In experiments on NaS (R-3m) at ambient pressure, the volume is 26.23 Å³/atom (diffraction). α-sodium disulfide (P-62m) (external pressure of 1 GPa) was studied in PET-OMAD-S (machine-learned potential), where its volume per atom equals 21.4 Å³/atom.

CuAgO (Cmme) (+2% axial strain in the [001] direction) was studied in DFT (PBEsol), where its volume per atom equals 14.7 Å³/atom.